DFT results

Task: estimate the HSE03 result for InCuHfSe3 in No. 63.
Answer: calculated band gap Eg 0.58 eV

When BaS3 (P-421m) is measured, the optical gap is 2.6 eV (give or take 0.1, at room temperature, from a Tauc plot of transmittance, on a polycrystalline film).
Q: What does HSE give for barium trisulfide in No. 41 (under uniaxial strain of +1.2% in the [010] direction)?
A: The calculated band gap Eg is 2.20 eV.

Q: What does HSE give for bismuth oxyselenide in No. 139 (+1.5% uniaxial deformation along [001], cell otherwise fixed)?
A: The calculated band gap Eg is 1.17 eV.

Q: What does r2SCAN0+SOC give for Sr2HfO4 in No. 55?
A: The calculated band gap Eg is 6.04 eV.